{"compound": "HgP2", "space_group": "P63/mmc, no. 194", "system": "ε_biax = +3% in the (0001) plane", "method": "DFT (LDA)", "remark": "doubtful: the gap is so narrow that the bands may be crossed or inverted", "calculated bandgap [eV]": 0.14}
{"compound": "C22H10Cl4N2", "space_group": "P-1", "system": "at 1 GPa", "method": "r²SCAN+D3(BJ)", "calculated bandgap [eV]": 1.43}
{"compound": "wolframite-type MgWO4", "space_group": "P2/c", "system": "-0.75% uniaxial strain along [100]", "method": "mBJ", "calculated bandgap [eV]": 4.38, "lab value": "unstrained MgWO4 (wolframite, monoclinic, P2/c): band gap 4.06 eV"}
{"compound": "A15 Mo3Al", "method": "DFT-HSE06", "calculated bandgap [eV]": 0.00, "lab value": "band gap 0 eV (A15, a metal, no gap)"}
{"compound": "FeCo5Ga4", "space_group": "P4/mmm, no. 123", "system": "+1.6% biaxial strain parallel to (100), zero out-of-plane strain", "method": "PBEsol+DMFT", "calculated bandgap [eV]": 0.00}
{"compound": "Cs3Au2I", "space_group": "C2/c", "method": "DFT-HSE06", "calculated bandgap [eV]": 3.39}
{"compound": "AuNi8CuSn2", "space_group": "P3m1, no. 156", "method": "DFT-HSE06", "calculated bandgap [eV]": 0.00}
{"compound": "RhPdO2", "space_group": "R-3m", "system": "-0.8% uniaxial strain along [0001]", "method": "DFT-HSE06", "calculated bandgap [eV]": 0.00, "lab value": "unstrained RhPdO2 (R-3m): band gap 0 eV (metallic, no gap)"}
{"compound": "MgGa2O4", "space_group": "Pnma, no. 62", "system": "strained +3.38% in shear between [100] and [010]", "method": "M05", "calculated bandgap [eV]": 5.73}
{"compound": "layered perovskite Ca3Ti2O7", "system": "5 GPa", "method": "DFT-HSE06", "calculated bandgap [eV]": 4.08, "lab value": "Ca3Ti2O7 (Cmc21) at ambient pressure: band gap 3.94 eV (single crystal, 300 K, optical absorption)"}
{"compound": "HfTiIr2Co2Ga2", "space_group": "P-4m2, no. 115", "method": "PBEsol+DMFT", "calculated bandgap [eV]": 0.00}
{"compound": "SrAg2Pt", "space_group": "Cmcm, no. 63", "system": "using the SrMg2Pt cell parameters", "method": "DFT-HSE06", "calculated bandgap [eV]": 0.00}
{"compound": "YPtMn", "space_group": "Pmma, no. 51", "system": "using the YNiMn cell parameters", "method": "WC", "calculated bandgap [eV]": 0.00}
{"compound": "Ge4SSe3", "space_group": "Pm, no. 6", "system": "ε_[010] = -1%, uniaxial", "method": "PBE0", "calculated bandgap [eV]": 2.15, "lab value": "GeS0.25Se0.75 (alloy, Pnma): band gap 1.27 eV (nanostructure, diffuse reflectance)"}
{"compound": "Ca3NiN3", "space_group": "Cmcm", "method": "PBEsol+DMFT", "calculated bandgap [eV]": 0.00}
{"compound": "Ti3VO8", "space_group": "C222, no. 21", "method": "DFT-r2SCAN", "calculated bandgap [eV]": 0.28}
{"compound": "LaY5Sb6", "space_group": "C2/m", "system": "+1.5% shear strain between [100] and [010]", "method": "DFT-PBEsol", "calculated bandgap [eV]": 0.00}
{"compound": "RhIrAl", "space_group": "Fmmm, no. 69", "system": "using the RhCoAl cell parameters", "method": "DFT-PBEsol", "calculated bandgap [eV]": 0.00}
{"compound": "Sn2ZrPbO6", "space_group": "P4mm, no. 99", "method": "DFT-PBEsol", "calculated bandgap [eV]": 1.74}
{"compound": "ZnGeO3", "space_group": "R-3c", "method": "PBE0", "calculated bandgap [eV]": 4.55}
{"compound": "H4CrO2I2", "space_group": "Pmna", "system": "at 2.5 GPa", "method": "revM06", "calculated bandgap [eV]": 4.81}
{"compound": "IrPd2AgO6", "space_group": "R3, no. 146", "system": "using the IrNi2AgO6 cell parameters", "method": "PBEsol+DMFT", "calculated bandgap [eV]": 0.00}
{"compound": "HfFeAs", "space_group": "P-62m, no. 189", "system": "using the NbFeAs cell parameters", "method": "WC", "calculated bandgap [eV]": 0.00}
{"compound": "CoZn", "space_group": "Pmmn, no. 59", "system": "using the PdZn cell parameters", "method": "DFT-r2SCAN", "calculated bandgap [eV]": 0.00}
{"compound": "Co4Au", "space_group": "I4/m", "system": "spins ferromagnetic", "method": "HISS", "calculated bandgap [eV]": 0.00}
{"compound": "NiPbH6", "space_group": "R-3m, no. 166", "method": "DFT-HSE06", "calculated bandgap [eV]": 3.14}
{"compound": "BaSrIn2Sb2", "space_group": "P-3m1", "system": "on the lattice of BaSrAg2Sb2", "method": "HSEsol", "calculated bandgap [eV]": 0.00}
{"compound": "Pt5Zn3", "space_group": "Cmmm", "system": "+1% uniaxial strain along [001]", "method": "DFT-PBEsol", "calculated bandgap [eV]": 0.00}
{"compound": "In2Ga3As2Sb3", "space_group": "R3m, no. 160", "system": "+1.6% biaxial strain parallel to (0001), zero out-of-plane strain", "method": "DFT-HSE06", "calculated bandgap [eV]": 0.00}
{"compound": "LaRuPb", "space_group": "P4/nmm, no. 129", "system": "using the LaRuGe cell parameters", "method": "DFT-r2SCAN", "calculated bandgap [eV]": 0.00}
{"compound": "Sr2SnS3", "space_group": "C2/c, no. 15", "method": "DD-r²SCANH", "calculated bandgap [eV]": 3.08}
{"compound": "Se2S", "space_group": "P1, no. 1", "system": "ε_biax = -1.2% in the (001) plane", "method": "TASK", "calculated bandgap [eV]": 2.26}